First-principles data

monoclinic GdCu2O4 [C2/c] was studied in Boltzmann equation in the hybrid HSE06, where its HSE06 BTE fraction of phonon thermal conductivity arising from intermode tunneling at 300 K equals 2.06 % and its mode-averaged relative phonon linewidth ⟨Γ/ω⟩ (HSE06 + BTE, 300 K) equals 1.05 %.
Within Boltzmann equation in the hybrid HSE06, karrooite (MgTi2O5) [Cmcm] is found to have a HSE06 BTE fraction of phonon thermal conductivity arising from intermode tunneling at 300 K of 8.00 %, a lattice thermal conductivity anisotropy ratio κ_max/κ_min at 300 K (BTE, HSE06) of 1.20, a κ_L along the lowest-κ_L direction (HSE06, 300 K) of 9.10 W/m·K, a mode-averaged relative phonon linewidth ⟨Γ/ω⟩ (HSE06 + BTE, 300 K) of 2.90 % and an average κ_L at 300 K (HSE06, BTE) of 9.93 W/m·K.
tetragonal CuInGeSe4 [I-4] was studied in Boltzmann equation in the hybrid HSE06, where its HSE06 BTE fraction of phonon thermal conductivity arising from intermode tunneling at 300 K equals 1.37 %, its lattice thermal conductivity anisotropy ratio κ_max/κ_min at 300 K (BTE, HSE06) equals 1.60, its lattice contribution to the thermal conductivity at 300 K, minimized over direction (Boltzmann equation, HSE06 hybrid functional) equals 4.13 W/m·K, its mode-averaged relative phonon linewidth ⟨Γ/ω⟩ (HSE06 + BTE, 300 K) equals 1.95 % and its HSE06 lattice thermal conductivity κ_lat at 300 K, averaged over x, y and z equals 4.96 W/m·K.
titanite-type CaAlSiO4F was studied in Boltzmann equation in the hybrid HSE06, where its HSE06 BTE fraction of phonon thermal conductivity arising from intermode tunneling at 300 K equals 9.29 %, its lattice thermal conductivity anisotropy ratio κ_max/κ_min at 300 K (BTE, HSE06) equals 1.66, its lattice contribution to the thermal conductivity at 300 K, minimized over direction (Boltzmann equation, HSE06 hybrid functional) equals 5.43 W/m·K, its mode-averaged relative phonon linewidth ⟨Γ/ω⟩ (HSE06 + BTE, 300 K) equals 1.89 %, its average κ_L at 300 K (HSE06, BTE) equals 7.10 W/m·K and its average lattice thermal conductivity at 300 K for a grain size of 20 nm (HSE06) equals 3.94 W/m·K.
Within Boltzmann equation in the hybrid HSE06, monoclinic Sc2GeTe4 [C2/m] is found to have a HSE06 BTE fraction of phonon thermal conductivity arising from intermode tunneling at 300 K of 21.82 %, a lattice thermal conductivity anisotropy ratio κ_max/κ_min at 300 K (BTE, HSE06) of 1.34, a lattice contribution to the thermal conductivity at 300 K, minimized over direction (Boltzmann equation, HSE06 hybrid functional) of 0.78 W/m·K, a mode-averaged phonon linewidth normalized by frequency at 300 K with the HSE06 hybrid functional of 6.6 % and an average κ_L at 300 K (HSE06, BTE) of 0.89 W/m·K.
Within Boltzmann equation in the hybrid HSE06, dolomite-type MgSn(BO3)2 is found to have a HSE06 BTE fraction of phonon thermal conductivity arising from intermode tunneling at 300 K of 1.81 %, a lattice thermal conductivity anisotropy ratio κ_max/κ_min at 300 K (BTE, HSE06) of 1.49, a κ_L along the lowest-κ_L direction (HSE06, 300 K) of 10.72 W/m·K, a mode-averaged relative phonon linewidth ⟨Γ/ω⟩ (HSE06 + BTE, 300 K) of 0.86 % and an average κ_L at 300 K (HSE06, BTE) of 14.20 W/m·K.
monoclinic Cd3V2O8 [C2/m] was studied in Boltzmann equation in the hybrid HSE06, where its HSE06 BTE fraction of phonon thermal conductivity arising from intermode tunneling at 300 K equals 15.35 %, its lattice thermal conductivity anisotropy ratio κ_max/κ_min at 300 K (BTE, HSE06) equals 1.37, its lattice contribution to the thermal conductivity at 300 K, minimized over direction (Boltzmann equation, HSE06 hybrid functional) equals 2.13 W/m·K, its mode-averaged phonon linewidth normalized by frequency at 300 K with the HSE06 hybrid functional equals 4.5 % and its HSE06 lattice thermal conductivity κ_lat at 300 K, averaged over x, y and z equals 2.49 W/m·K.
Gd3InO6 [R-3] was studied in Boltzmann equation in the hybrid HSE06, where its HSE06 BTE fraction of phonon thermal conductivity arising from intermode tunneling at 300 K equals 4.73 % and its mode-averaged relative phonon linewidth ⟨Γ/ω⟩ (HSE06 + BTE, 300 K) equals 1.86 %.
triclinic InV3O8 [P1] was studied in Boltzmann equation in the hybrid HSE06, where its HSE06 BTE fraction of phonon thermal conductivity arising from intermode tunneling at 300 K equals 12.08 % and its mode-averaged phonon linewidth normalized by frequency at 300 K with the HSE06 hybrid functional equals 2.8 %.
tetragonal ordered Mg0.2Hg0.8Te [I-4m2] was studied in Boltzmann equation in the hybrid HSE06, where its HSE06 BTE fraction of phonon thermal conductivity arising from intermode tunneling at 300 K equals 7.53 % and its mode-averaged relative phonon linewidth ⟨Γ/ω⟩ (HSE06 + BTE, 300 K) equals 4.71 %.
Within Boltzmann equation in the hybrid HSE06, tetragonal MnO2 [I4/m] is found to have a HSE06 BTE fraction of phonon thermal conductivity arising from intermode tunneling at 300 K of 0.37 % and a mode-averaged relative phonon linewidth ⟨Γ/ω⟩ (HSE06 + BTE, 300 K) of 0.47 %.
Within Boltzmann equation in the hybrid HSE06, β-Ca3N2 is found to have a HSE06 BTE fraction of phonon thermal conductivity arising from intermode tunneling at 300 K of 5.31 %, a lattice thermal conductivity anisotropy ratio κ_max/κ_min at 300 K (BTE, HSE06) of 1.18, a lattice contribution to the thermal conductivity at 300 K, minimized over direction (Boltzmann equation, HSE06 hybrid functional) of 7.18 W/m·K, a mode-averaged relative phonon linewidth ⟨Γ/ω⟩ (HSE06 + BTE, 300 K) of 1.93 %, an average κ_L at 300 K (HSE06, BTE) of 7.62 W/m·K and an average lattice thermal conductivity at 300 K for a grain size of 50 nm (HSE06) of 4.5 W/m·K.
Within Boltzmann equation in the hybrid HSE06, cubic Y3Cu3Sb4 [I-43d] is found to have a HSE06 BTE fraction of phonon thermal conductivity arising from intermode tunneling at 300 K of 9.35 %, a lattice thermal conductivity anisotropy ratio κ_max/κ_min at 300 K (BTE, HSE06) of 1.00, a lattice contribution to the thermal conductivity at 300 K, minimized over direction (Boltzmann equation, HSE06 hybrid functional) of 2.54 W/m·K, a mode-averaged relative phonon linewidth ⟨Γ/ω⟩ (HSE06 + BTE, 300 K) of 1.02 % and a HSE06 lattice thermal conductivity κ_lat at 300 K, averaged over x, y and z of 2.54 W/m·K. Measurements on it find a thermal conductivity of 3.8 W/(m K) (300 K, less the electrons' part).
Within Boltzmann equation in the hybrid HSE06, monoclinic Ni2Mn3O8 [C2/m] is found to have a HSE06 BTE fraction of phonon thermal conductivity arising from intermode tunneling at 300 K of 1.24 % and a mode-averaged relative phonon linewidth ⟨Γ/ω⟩ (HSE06 + BTE, 300 K) of 0.92 %.
Within Boltzmann equation in the hybrid HSE06, Ca2V3O8 [C2/m] is found to have a HSE06 BTE fraction of phonon thermal conductivity arising from intermode tunneling at 300 K of 12.56 % and a mode-averaged relative phonon linewidth ⟨Γ/ω⟩ (HSE06 + BTE, 300 K) of 4.16 %.
tetragonal CuHg2AlS4 [I-4] was studied in Boltzmann equation in the hybrid HSE06, where its HSE06 BTE fraction of phonon thermal conductivity arising from intermode tunneling at 300 K equals 8.50 %, its lattice thermal conductivity anisotropy ratio κ_max/κ_min at 300 K (BTE, HSE06) equals 1.11, its lattice contribution to the thermal conductivity at 300 K, minimized over direction (Boltzmann equation, HSE06 hybrid functional) equals 1.26 W/m·K, its mode-averaged relative phonon linewidth ⟨Γ/ω⟩ (HSE06 + BTE, 300 K) equals 4.52 % and its HSE06 lattice thermal conductivity κ_lat at 300 K, averaged over x, y and z equals 1.35 W/m·K.
Within Boltzmann equation in the hybrid HSE06, monoclinic Ag2CuCoO4 [P2/m] is found to have a HSE06 BTE fraction of phonon thermal conductivity arising from intermode tunneling at 300 K of 0.39 % and a mode-averaged relative phonon linewidth ⟨Γ/ω⟩ (HSE06 + BTE, 300 K) of 0.56 %.
Within Boltzmann equation in the hybrid HSE06, beta-CrPO4 is found to have a HSE06 BTE fraction of phonon thermal conductivity arising from intermode tunneling at 300 K of 0.84 % and a mode-averaged relative phonon linewidth ⟨Γ/ω⟩ (HSE06 + BTE, 300 K) of 0.72 %.
Within Boltzmann equation in the hybrid HSE06, o-Zr3N4 is found to have a HSE06 BTE fraction of phonon thermal conductivity arising from intermode tunneling at 300 K of 12.11 %, a lattice thermal conductivity anisotropy ratio κ_max/κ_min at 300 K (BTE, HSE06) of 2.60, a κ_L along the lowest-κ_L direction (HSE06, 300 K) of 3.31 W/m·K, a mode-averaged relative phonon linewidth ⟨Γ/ω⟩ (HSE06 + BTE, 300 K) of 2.18 % and an average κ_L at 300 K (HSE06, BTE) of 5.27 W/m·K.
trigonal ordered Mg0.25Zn0.75S [P3m1] was studied in Boltzmann equation in the hybrid HSE06, where its HSE06 BTE fraction of phonon thermal conductivity arising from intermode tunneling at 300 K equals 0.67 %, its lattice thermal conductivity anisotropy ratio κ_max/κ_min at 300 K (BTE, HSE06) equals 1.46, its lattice contribution to the thermal conductivity at 300 K, minimized over direction (Boltzmann equation, HSE06 hybrid functional) equals 14.27 W/m·K, its mode-averaged relative phonon linewidth ⟨Γ/ω⟩ (HSE06 + BTE, 300 K) equals 1.53 % and its HSE06 lattice thermal conductivity κ_lat at 300 K, averaged over x, y and z equals 18.6 W/m·K.
orthorhombic Pb2PtO6 [Pnnm] was studied in Boltzmann equation in the hybrid HSE06, where its HSE06 BTE fraction of phonon thermal conductivity arising from intermode tunneling at 300 K equals 1.50 %, its lattice thermal conductivity anisotropy ratio κ_max/κ_min at 300 K (BTE, HSE06) equals 2.43, its lattice contribution to the thermal conductivity at 300 K, minimized over direction (Boltzmann equation, HSE06 hybrid functional) equals 8.80 W/m·K, its mode-averaged relative phonon linewidth ⟨Γ/ω⟩ (HSE06 + BTE, 300 K) equals 1.13 % and its HSE06 lattice thermal conductivity κ_lat at 300 K, averaged over x, y and z equals 14.6 W/m·K.
YSc2N3 [P-3m1] was studied in Boltzmann equation in the hybrid HSE06, where its HSE06 BTE fraction of phonon thermal conductivity arising from intermode tunneling at 300 K equals 2.70 %, its lattice thermal conductivity anisotropy ratio κ_max/κ_min at 300 K (BTE, HSE06) equals 1.11, its lattice contribution to the thermal conductivity at 300 K, minimized over direction (Boltzmann equation, HSE06 hybrid functional) equals 15.06 W/m·K, its mode-averaged phonon linewidth normalized by frequency at 300 K with the HSE06 hybrid functional equals 1.7 % and its average κ_L at 300 K (HSE06, BTE) equals 16.20 W/m·K.
Within Boltzmann equation in the hybrid HSE06, Cu2MgSiSe4 [Pmn21] is found to have a HSE06 BTE fraction of phonon thermal conductivity arising from intermode tunneling at 300 K of 4.12 %, a lattice thermal conductivity anisotropy ratio κ_max/κ_min at 300 K (BTE, HSE06) of 1.28, a κ_L along the lowest-κ_L direction (HSE06, 300 K) of 2.80 W/m·K, a mode-averaged relative phonon linewidth ⟨Γ/ω⟩ (HSE06 + BTE, 300 K) of 2.60 % and an average κ_L at 300 K (HSE06, BTE) of 3.27 W/m·K.
Within Boltzmann equation in the hybrid HSE06, rhombohedral ZnAl4As4Se [R3m] is found to have a HSE06 BTE fraction of phonon thermal conductivity arising from intermode tunneling at 300 K of 0.43 %, a lattice thermal conductivity anisotropy ratio κ_max/κ_min at 300 K (BTE, HSE06) of 1.85, a lattice contribution to the thermal conductivity at 300 K, minimized over direction (Boltzmann equation, HSE06 hybrid functional) of 14.91 W/m·K, a mode-averaged phonon linewidth normalized by frequency at 300 K with the HSE06 hybrid functional of 0.5 % and a HSE06 lattice thermal conductivity κ_lat at 300 K, averaged over x, y and z of 23.34 W/m·K.
Within Boltzmann equation in the hybrid HSE06, trigonal Mn4Ta2O9 [P-3c1] is found to have a HSE06 BTE fraction of phonon thermal conductivity arising from intermode tunneling at 300 K of 14.85 % and a mode-averaged phonon linewidth normalized by frequency at 300 K with the HSE06 hybrid functional of 3.4 %.
Within Boltzmann equation in the hybrid HSE06, SrY2O4 [Pnma] is found to have a HSE06 BTE fraction of phonon thermal conductivity arising from intermode tunneling at 300 K of 12.00 %, a κ_L,max/κ_L,min (HSE06, 300 K) of 2.57, a κ_L along the lowest-κ_L direction (HSE06, 300 K) of 2.60 W/m·K, a mode-averaged phonon linewidth normalized by frequency at 300 K with the HSE06 hybrid functional of 2.6 % and an average κ_L at 300 K (HSE06, BTE) of 4.02 W/m·K. When it is measured, the thermal conductivity is 7.6 W/(m K) (polycrystal, 300 K, 98.8% dense, laser flash).
monoclinic Ca2GaSnN [P21/m] was studied in Boltzmann equation in the hybrid HSE06, where its HSE06 BTE fraction of phonon thermal conductivity arising from intermode tunneling at 300 K equals 10.79 % and its mode-averaged relative phonon linewidth ⟨Γ/ω⟩ (HSE06 + BTE, 300 K) equals 6.06 %.
Within Boltzmann equation in the hybrid HSE06, kappa-Al2O3 is found to have a HSE06 BTE fraction of phonon thermal conductivity arising from intermode tunneling at 300 K of 13.25 %, a lattice thermal conductivity anisotropy ratio κ_max/κ_min at 300 K (BTE, HSE06) of 1.34, a lattice contribution to the thermal conductivity at 300 K, minimized over direction (Boltzmann equation, HSE06 hybrid functional) of 7.59 W/m·K, a mode-averaged relative phonon linewidth ⟨Γ/ω⟩ (HSE06 + BTE, 300 K) of 1.26 % and a HSE06 lattice thermal conductivity κ_lat at 300 K, averaged over x, y and z of 8.5 W/m·K. When Al2O3 (phase not stated) is measured, the thermal conductivity is 0.29 W/(cm K) (ceramic, 293 K, 99% pure).
Within Boltzmann equation in the hybrid HSE06, BeZnSi2P4 [I-42m] is found to have a HSE06 BTE fraction of phonon thermal conductivity arising from intermode tunneling at 300 K of 0.24 %, a lattice thermal conductivity anisotropy ratio κ_max/κ_min at 300 K (BTE, HSE06) of 1.16, a lattice contribution to the thermal conductivity at 300 K, minimized over direction (Boltzmann equation, HSE06 hybrid functional) of 44.10 W/m·K, a mode-averaged relative phonon linewidth ⟨Γ/ω⟩ (HSE06 + BTE, 300 K) of 0.36 % and a HSE06 lattice thermal conductivity κ_lat at 300 K, averaged over x, y and z of 48.8 W/m·K.
Within Boltzmann equation in the hybrid HSE06, perovskite CaSnO3 is found to have a HSE06 BTE fraction of phonon thermal conductivity arising from intermode tunneling at 300 K of 8.14 %, a lattice thermal conductivity anisotropy ratio κ_max/κ_min at 300 K (BTE, HSE06) of 1.11, a κ_L along the lowest-κ_L direction (HSE06, 300 K) of 6.27 W/m·K, a mode-averaged relative phonon linewidth ⟨Γ/ω⟩ (HSE06 + BTE, 300 K) of 2.06 % and an average κ_L at 300 K (HSE06, BTE) of 6.67 W/m·K. When it is measured, the thermal conductivity is 0.0302 W/(cm K) (317.9 K, specimen density 5.08 g/cm3, 0.57% water absorption, second run).
Within Boltzmann equation in the hybrid HSE06, stannite-type Cu2CdSnS4 is found to have a HSE06 BTE fraction of phonon thermal conductivity arising from intermode tunneling at 300 K of 2.00 %, a lattice thermal conductivity anisotropy ratio κ_max/κ_min at 300 K (BTE, HSE06) of 1.16, a lattice contribution to the thermal conductivity at 300 K, minimized over direction (Boltzmann equation, HSE06 hybrid functional) of 5.76 W/m·K, a mode-averaged relative phonon linewidth ⟨Γ/ω⟩ (HSE06 + BTE, 300 K) of 2.40 % and a HSE06 lattice thermal conductivity κ_lat at 300 K, averaged over x, y and z of 6.36 W/m·K.
ilmenite-type MgGeO3 [R-3] was studied in Boltzmann equation in the hybrid HSE06, where its HSE06 BTE fraction of phonon thermal conductivity arising from intermode tunneling at 300 K equals 2.35 %, its lattice thermal conductivity anisotropy ratio κ_max/κ_min at 300 K (BTE, HSE06) equals 1.29, its lattice contribution to the thermal conductivity at 300 K, minimized over direction (Boltzmann equation, HSE06 hybrid functional) equals 13.68 W/m·K, its mode-averaged phonon linewidth normalized by frequency at 300 K with the HSE06 hybrid functional equals 1.2 % and its HSE06 lattice thermal conductivity κ_lat at 300 K, averaged over x, y and z equals 16.29 W/m·K.